Calculated properties

| Crystal | Symmetry | Case | Functional | Remark | Result | experiment |
|---|---|---|---|---|---|---|
| ordered Ge$_{1.5}$Si$_{1.5}$N$_{4}$ | #6 | +1% uniaxial strain parallel to [001] | DFT-PBE | - | volume 11.7 Å³ per atom | - |
| Co3Ni3Cu2 | Pmm2 | - | PET-OMat-S (machine-learned potential) | - | lowest optical phonon at the zone centre (negative if imaginary) 113.2 cm⁻¹ | - |
| chalcopyrite zinc tin arsenide | - | - | PET-OMat-S (machine-learned potential) | - | elastic constant C44 37.01 GPa; Poisson's ratio (Hill average) 0.270; longitudinal speed of sound in a polycrystal 4.080 km/s; transverse speed of sound in a polycrystal 2.290 km/s; elastic Debye temperature 255.1 K | transverse speed of sound = 2.49 km/s, Debye temperature = 271 K (from data near 4 K, thermal conductivity) |
| InAlO3 | R3c | on the lattice of InGaO3 | DFT-HSE06 | - | computed smallest direct gap 3.411 eV | - |
| rock-salt sodium bromide | #225 | - | r2SCAN+SOC | - | computed smallest direct gap 4.858 eV | band gap = 7.5 eV (rock-salt, approximate) |
| W6GaAl | Pm-3 | +1.2% uniaxial strain along [110] | PET-MAD-S 1.6 (machine-learned potential) | - | energy relative to the unstrained cell 1.966 meV/atom; uniaxial stress, positive in tension 3.405 GPa | - |
| S$_{2}$Se$_{4}$Sn$_{3}$ | - | freestanding sheet | DFT-PBE | - | hole mass (harmonic mean over directions) 0.440 m_e | - |
| Ag$_{2}$In$_{3}$ | #12 | - | DFT-PBEsol | - | volume 21.1 Å³ per atom | - |
| GeMgNa$_{2}$O$_{4}$ | #25 | - | DFT-PBEsol | - | energy of formation -1.90 eV per atom | - |
| AgAuGa$_{2}$O$_{4}$ | #187 | - | MACE-MPA-0 (machine-learned potential) | - | bulk modulus 135 GPa | - |
| Co$_{2}$O$_{4}$PbPd | #10 | -1.5% uniaxial strain parallel to [010] | DFT-PBEsol | - | density of states within about 0.2 eV of the Fermi level 0.309 states/eV per atom; energy relative to the unstrained cell 2.311 meV/atom; uniaxial stress, positive in tension -4.188 GPa | - |
| B$_{2}$CoFe | #38 | - | DFT-r2SCAN | - | net moment 0.27 μB per atom | - |
| HfSSe | #156 | - | rev-vdW-DF2 | - | energy of formation -1.54 eV per atom | - |
| HfN$_{5}$Nb$_{4}$ | #139 | under an applied pressure of 3 GPa | rVV10 | - | density of states within about 0.2 eV of the Fermi level 0.373 states/eV per atom | - |
| CaH2O2 | - | sheet | DFT-r2SCAN | - | lowest optical phonon at the zone centre (negative if imaginary) 249.1 cm⁻¹ | - |
| lanthanum oxyselenide (La$_{2}$O$_{2}$Se) | #164 | - | DFT-PBEsol | without LO-TO splitting | top optical phonon 387 cm⁻¹ | - |
| beta-silicon nitride | - | -2% uniaxial strain parallel to [1$\bar{1}$00] | DFT-PBE | without LO-TO splitting | top optical phonon 1037 cm⁻¹ | unstrained Si3N4 (P63/m): highest zone-centre phonon = 1047 cm⁻¹ (Raman) |
| gaspéite (nickel carbonate) | - | - | SevenNet-l3i5 (machine-learned potential) | - | volume 9.3 Å³ per atom | volume = 9.05 Å³/atom (diffraction) |
| NaCl-type silver fluoride | - | +1.2% uniaxial strain parallel to [001] | PET-MAD-S 1.6 (machine-learned potential) | - | energy relative to the unstrained cell 0.382 meV/atom; uniaxial stress, positive in tension 0.589 GPa | - |
| ordered ZrS$_{1.25}$Se$_{0.75}$ | #8 | - | SevenNet-0 (machine-learned potential) | - | volume 25.0 Å³ per atom | - |
| ordered Ge$_{0.1}$Si$_{0.9}$ | #8 | - | Tersoff (force field) | - | lowest optical phonon at the zone centre (negative if imaginary) 145.3 cm⁻¹ | - |
| indium monotelluride (InTe) | #160 | - | MACE-MPA-0+D3(BJ) (machine-learned potential) | - | energy relative to the C2/m structure -13.23 meV/atom | - |
| GaAl2PAs2 | P3m1 | +1.5% uniaxial strain along [0001] | GW (G0W0@PBE) | - | computed smallest direct gap 1.759 eV | - |
| tin monoxide (SnO) | - | freestanding sheet, in the PbO lattice | DFT-PBE | - | electron affinity 2.72 eV | - |